Computed values

CdI2-type magnesium dibromide, ultrathin sheet, 4L
functional: PBE+D3(BJ)
calculated VBM–CBM gap: 4.55 eV
observed: bulk MgBr2 (P-3m1): band gap = 8.2 eV

KSbS2 (C2/c), (001) surface, 8.9 Å film
functional: HSE06@PBE
calculated VBM–CBM gap: 2.17 eV
observed: bulk KSbS2 (C2/c): band gap = 1.67 eV (polycrystal, 300 K, database entry flagged as not calculated)

alpha-tin(II) selenide, ultrathin sheet, 1L
functional: optB88-vdW
ionisation energy: 4.54 eV
observed: SnSe (orthorhombic (GeS-type, Pnma)): ionisation energy = 4.92 eV ((100) face, XPS secondary cut-off)

lithium nickelate (I41/amd), (001)-oriented surface, 8.3 Å thick
functional: GGA-PBEsol
remark: doubtful: it includes the strain energy of another functional's geometry
surface energy: 1.48 J/m²